SevenNet-l3i5 (machine-learned potential) gives Mg3Hf3NiPd5 (Cmm2, no. 35) a volume of 17.8 Å³ per atom.
OFR2 predicts that MgRhPtAl (F-43m, no. 216) has a volume of 14.0 Å³ per atom.
PBEsol+D3 gives Ba2SrLa4O9 (R3, no. 146) a volume of 18.7 Å³ per atom.
HISS predicts that FeIr2Rh (I-4m2, no. 119) (4 GPa) has a volume of 13.4 Å³ per atom.
r2SCAN+D3(BJ)-ATM gives Cd3ZnSeTe3 (R3m, no. 160) (biaxially strained by -0.75% in the (10-10) plane) a volume of 31.2 Å³ per atom.
HSE predicts that CrPtS2 (R-3m, no. 166) (remark: doubtful: it relaxed to a cell whose proportions differ from the given one's by over 8%) has a volume of 17.6 Å³ per atom.
rev-vdW-DF2 gives Ba3NP (P63/mmc, no. 194) a volume of 30.5 Å³ per atom.
HSE predicts that Rb2PdF3Cl (Amm2) has a volume of 23.5 Å³ per atom.
GGA-PBEsol predicts that La2YRu3Si6 (C2/m, no. 12) has a volume of 18.4 Å³ per atom.
PET-MAD-S 1.6 (machine-learned potential) predicts that ZnSnN2 (R3m, no. 160) has a volume of 13.6 Å³ per atom.
PET-MAD-S 1.6 (machine-learned potential) gives Zr3NbV4Ge4 (I4mm, no. 107) a volume of 16.5 Å³ per atom.
WC gives SrCaPd2Ga2 (P-3m1, no. 164) a volume of 22.0 Å³ per atom.
PET-OMat-S (machine-learned potential) gives Ga2GeTe (I-42d, no. 122) a volume of 27.8 Å³ per atom.
Measurements on SrO2 (I4/mmm) find a volume of 13.76 Å³/atom (diffraction). CHGNet 0.3.0 (machine-learned potential) gives SrO2 (Cmcm, no. 63) a volume of 17.4 Å³ per atom.
In experiments on HfIr3 (Pm-3m), the volume is 15.23 Å³/atom (diffraction). r²SCAN predicts that HfIr3 (Pm-3m, no. 221) has a volume of 15.3 Å³ per atom.
GGA-PBEsol predicts that InAl5N6 (P3m1, no. 156) has a volume of 11.2 Å³ per atom.